Computed values

| compound | space group | system | measured | functional | remark | result |
|---|---|---|---|---|---|---|
| Ga5MnSc6 | Immm, orthorhombic | - | - | r2SCAN | - | theoretical VBM–CBM gap 0.00 eV |
| Al2Fe | Fddd, orthorhombic | neutral iron-site vacancy, 48-atom cell, Fe-rich | - | PBEsol | - | formation enthalpy 2.39 eV |
| Al2Ir2Fe2TiZr | P-4m2, tetragonal | neutral iridium-site vacancy, 32-atom cell | - | HSE06 | doubtful: a missing or small moment may come from starting with too little spin, or none | theoretical E_LUMO − E_HOMO 0.000 eV |
| SrCaAg | I4mm | - | - | PET-OMat-S (machine-learned potential) | - | ΔEf -0.20 eV atom⁻¹ |
| Sn2Nb3Hf3 | R-3, rhombohedral | - | - | BEEF-vdW | - | DOS near EF (about ±0.4 eV) 1.047 states/eV per atom |
| ZnBeTe2(010) surface | Cm, monoclinic | 4.1 Å film | - | HSE06 | - | theoretical VBM–CBM gap 3.41 eV |
| Ni3PdCo3 | R3, rhombohedral | - | - | SOGGA | - | DOS near EF (about ±0.4 eV) 1.184 states/eV per atom; spin polarization ratio near the Fermi energy -66.31 %; maximum local spin moment 1.742 Bohr magnetons |
| AlCu11(10-10) surface | P-62m, hexagonal | 3.8 Å film | - | r2SCAN+D3(BJ) | doubtful | E_vac − EF 4.40 eV |
| Ir4CoAl5 | P4/mmm | (101) surface, 11.6 Å film | - | PBEsol+DMFT | - | largest lasting magnetic moment of any d shell in the paramagnetic regime 0.203 Bohr magnetons; largest instantaneous d-electron local moment 1.347 Bohr magnetons; quasiparticle mass enhancement factor m*/mb 1.134 |
| Pt14MoV | P4/mmm, tetragonal | neutral hydrogen interstitial, 32-atom cell | - | HSE06 | - | DOS near EF (about ±0.4 eV) 0.632 states/eV per atom; spin polarization ratio near the Fermi energy 10.39 %; net μ_spin per cell 3.023 Bohr magnetons; maximum local spin moment 1.889 Bohr magnetons |
| arsenic monoselenide | Fm-3m, cubic | - | AsSe (P21/c): volume 26.63 Å³/atom (diffraction) | HISS | - | mean atomic volume 20.8 Å^3/atom |
| Ni2ScP2 | I4/mmm, tetragonal | - | - | vdW-DF-cx | - | DOS near EF (about ±0.2 eV) 0.302 states/eV per atom |
| Al5Si | P31m, trigonal | antimony incorporated on the silicon sublattice, 1 in 12 | - | BEEF-vdW | - | DOS near EF (about ±0.4 eV) 0.432 states/eV per atom |
| AsSe2 | C2/m, monoclinic | 2D form, 2 layers | - | rVV10 | - | CBM effective mass 0.25 m₀ |
| AlNi4PdP | P4/mmm, tetragonal | copper incorporated on the palladium sublattice, 1 in 4 | - | SOGGA | - | DOS near EF (about ±0.4 eV) 0.332 states/eV per atom |
| MgCr2O4 | Cmcm | S substituting for O (next to 3 Cr and 2 Mg), 1 in 24 | - | WC | not the ground state | net μ_spin per cell 36 Bohr magnetons; maximum local spin moment 2.788 Bohr magnetons |